Computed values

Q: What does MACE-MPA-0 (machine-learned potential) give for TaMoCo4 [F-43m, No. 216]?
A: The Voigt–Reuss–Hill shear modulus is 74.37 GPa, the VRH Young's modulus is 200.3 GPa, the C11 is 313.4 GPa, the C12 is 170.7 GPa and the C44 is 76.46 GPa.

Task: estimate the Stillinger-Weber (force field) result for Zn6S5Se [P3m1] (-1.5% biaxial strain in the (0001) plane).
Answer: strain-induced change in total energy 3.506 meV per atom and average in-plane stress (tensile positive) -1.944 GPa

Task: estimate the GGA-PBE result for Mg5Zn3O8 [R3m, No. 160] (+1% biaxial strain in (0001), no Poisson relaxation).
Answer: average nearest-neighbour interatomic distance 2.151 angstrom, minimum first-shell coordination distance d_min of O 2.121 angstrom and longest O–X distance (X = first-shell neighbor) 2.215 angstrom

Task: estimate the GGA-PBE result for Na3Cu3NAs [Pmmm, No. 47] (at the lattice parameters of Ag3Cu3NAs).
Answer: electronic density of states near the Fermi level (within about 0.2 eV) 0.164 states/eV per atom

Task: estimate the PET-OMAD-S (machine-learned potential) result for Al2NP [Cm, No. 8].
Answer: volume 15 Å3/atom

Task: estimate the MACE-MPA-0 (machine-learned potential) result for FePdNiPt [P4/mmm, No. 123] (+2.4% equibiaxial strain in (001)).
Answer: volume 14 Å3/atom

Task: estimate the GGA-PBEsol result for Co5AuSn2 [Amm2, No. 38] (at the lattice parameters of Pd5AuSn2).
Answer: net spin moment 1.0 Bohr magnetons per atom

In experiments on LuAuSn (F-43m), the volume is 23.58 Å³/atom (diffraction).
Task: estimate the PBEsol+SOC result for LuAuSn [F-43m].
Answer: volume 23 Å3/atom

Q: What does LDA give for SnMoTe4 [P-6m2, No. 187] (remark: without LO-TO splitting)?
A: The top zone-centre optical mode is 280 cm⁻¹.

Task: estimate the GGA-PBE result for LiNaO [P4/nmm].
Answer: enthalpy of formation -1.6 eV per atom

Task: estimate the SevenNet-0 (machine-learned potential) result for a 2D slab of HfSSe (uniaxial Δa/a0 = -1.6%, with a the shortest lattice vector).
Answer: lowest optical phonon frequency at Γ (imaginary shown as negative) 52.14 cm⁻¹

Q: What does GGA-PBEsol give for W2Ti2Si3Ge [Pmm2, No. 25] (-1% equibiaxial strain in (010))?
A: The electronic density of states near the Fermi level (within about 0.2 eV) is 0.386 states/eV per atom, the strain-induced change in total energy is 2.557 meV per atom and the average in-plane stress (tensile positive) is -2.857 GPa.

Q: What does PET-OMAD-S (machine-learned potential) give for ScNi6AsP3 [P-6m2, No. 187] (+1.2% uniaxial strain parallel to [0001])?
A: The strain-induced change in total energy is 1.050 meV per atom and the uniaxial stress (tension positive) is 2.263 GPa.

Q: What does PET-OMAD-S (machine-learned potential) give for Na2SnPbI6 [P4/mmm, No. 123]?
A: The lowest optical phonon frequency at Γ (imaginary shown as negative) is -85.12 cm⁻¹.

Task: estimate the PET-OMat-S (machine-learned potential) result for WC-type NbN.
Answer: lowest optical phonon frequency at Γ (imaginary shown as negative) 520.4 cm⁻¹

Task: estimate the r²SCAN result for rock salt CsH [Fm-3m, No. 225].
Answer: hole eff. mass (directional harmonic avg.) 0.756 mₑ

As measured, SiO2 (P42/mnm) has an optical gap of 8.75 eV (single crystal, 290 K, optical absorption threshold).
Task: estimate the PBE0@PBE result for orthorhombic tridymite (SiO2) [C2221, No. 20].
Answer: calculated smallest direct gap 8.124 eV

Q: What does PW91 give for Sr3In [Fm-3m, No. 225] (remark: without LO-TO splitting)?
A: The top zone-centre optical mode is 115 cm⁻¹.

Task: estimate the GGA-PBEsol result for ZrSiC2 [P63mc, No. 186].
Answer: B0 166 GPa

Task: estimate the SevenNet-l3i5 (machine-learned potential) result for SrCaNb2O6 [P4/mmm].
Answer: volume 13 Å3/atom

Task: estimate the r²SCAN+SOC result for a 2D slab of WSSe (isotropic in-plane strain of +2%) (remark: doubtful).
Answer: valence band maximum below the vacuum level 5.2 eV

Task: estimate the GGA-PBE result for CaZrO3 [P4mm, No. 99].
Answer: calculated bandgap energy 3.6 eV

Task: estimate the MACE-MPA-0 (machine-learned potential) result for In3AlGaSb5 [Cm].
Answer: volume 33 Å3/atom

Q: What does LDA give for InGaP2 [P3m1, No. 156] (-0.8% uniaxial strain parallel to [0001])?
A: The strain-induced change in total energy is 0.717 meV per atom and the uniaxial stress (tension positive) is -1.234 GPa.